{"compound": "L11 PtPd", "space_group": "R-3m", "method": "optB88-vdW", "cell volume per atom [Å^3/atom]": 16}
{"compound": "Au6Pd", "space_group": "P4/mmm", "method": "EAM (force field)", "G_VRH [GPa]": 28.89, "aggregate Young's modulus Y (VRH) [GPa]": 81.60, "second-order elastic constant C11 [GPa]": 174.1, "second-order elastic constant C12 [GPa]": 151.1, "second-order elastic constant C13 [GPa]": 141.3, "second-order elastic constant C33 [GPa]": 179.7}
{"compound": "cubic spinel CdIn2O4", "system": "under uniaxial strain of -1% in the [001] direction", "method": "r2SCAN+D4", "E_strain [meV atom⁻¹]": 0.358, "uniaxial stress σ (positive in tension) [GPa]": -0.818}
{"compound": "Y2PtAl3", "space_group": "R-3m", "method": "BEEF-vdW", "density of states within about 0.2 eV of the Fermi energy [states/eV per atom]": 0.613}
{"compound": "BaClF", "space_group": "P4/nmm", "method": "PBEsol+U", "cell volume per atom [Å^3/atom]": 22, "lab value": "volume = 23.25 Å³/atom (diffraction)"}
{"compound": "As2CaZn2", "space_group": "P-3m1", "method": "HSE", "calculated bandgap [eV]": 1.3}
{"compound": "Y2FeZnC", "space_group": "P4/mmm", "method": "AM05", "lowest zone-center optical phonon frequency (negative if imaginary) [1/cm]": 39.54}
{"compound": "IrNaSe2", "space_group": "R-3m", "method": "LDA", "calculated bandgap [eV]": 0.6}
{"compound": "GeSc2Te4", "space_group": "R-3m", "method": "r2SCAN+rVV10", "length of lattice vector a [Å]": 4.151, "c-axis lattice parameter [Å]": 40.93, "theoretical density [g/cc]": 5.489, "average nearest-neighbor distance [Å]": 2.887, "shortest Te–neighbor distance in the first coordination shell [Å]": 2.832, "maximum first-shell Te–neighbour separation r_max [Å]": 3.066}
{"compound": "InNi5", "space_group": "P-62m", "method": "GGA-PBEsol", "cell volume per atom [Å^3/atom]": 12}
{"compound": "ordered Sn0.5Ge0.5S0.25Se0.5Te0.25", "space_group": "Pmm2", "method": "PET-MAD-S 1.6 (machine-learned potential)", "lowest zone-center optical phonon frequency (negative if imaginary) [1/cm]": -133.6}
{"compound": "ordered Cd0.5Mg0.5S0.5Te0.5", "space_group": "Pmm2", "method": "revPBE0", "calculated bandgap [eV]": 2.7}
{"compound": "O16Sc7Sr4Y", "space_group": "Pm", "system": "external pressure of 4 GPa", "method": "r²SCAN", "length of lattice vector a [Å]": 9.667, "b [Å]": 3.192, "c-axis lattice parameter [Å]": 11.28, "theoretical density [g/cc]": 4.820, "average nearest-neighbor distance [Å]": 2.157, "shortest Sc–neighbor distance in the first coordination shell [Å]": 2.056}
{"compound": "CrSi2", "space_group": "Fddd", "system": "+3% biaxial strain in the (001) plane, other dimensions held", "method": "rev-vdW-DF2", "lowest zone-center optical phonon frequency (negative if imaginary) [1/cm]": 159.8}
{"compound": "Ga5NAs4", "space_group": "I-4", "method": "GGA-PBEsol", "remark": "without LO-TO splitting", "highest Γ-point phonon frequency [1/cm]": 517}
{"compound": "CuHfPdPt", "space_group": "I-4m2", "system": "under biaxial strain of +1.6% in the (001) plane", "method": "r²SCAN", "length of lattice vector a [Å]": 4.050, "c-axis lattice parameter [Å]": 7.597, "theoretical density [g/cc]": 14.49, "average nearest-neighbor distance [Å]": 2.776, "shortest Pt–neighbor distance in the first coordination shell [Å]": 2.776, "maximum first-shell Pt–neighbour separation r_max [Å]": 2.864}